Calculated properties

1. rock-salt NV (Fm-3m, #225): DFT (r2SCAN) crystal density 6.232 g/cm³, mean nearest-neighbour (NN) spacing 2.053 angstrom, unit-cell parameter a 4.106 angstrom, average distance from the V site to its 6 nearest neighbors 2.053 angstrom; vs measured: density 6.04 g/cm³ (rocksalt, X-ray density), a = 4.139 Å (powder)
2. Mn (Im-3m, #229): DFT (PBEsol) crystal density 8.790 g/cm³, mean nearest-neighbour (NN) spacing 2.380 angstrom, unit-cell parameter a 2.748 angstrom, shortest interatomic distance involving Mn 2.380 angstrom; vs measured: Mn (I-43m): density 7.42 g/cm³ (from specific gravity)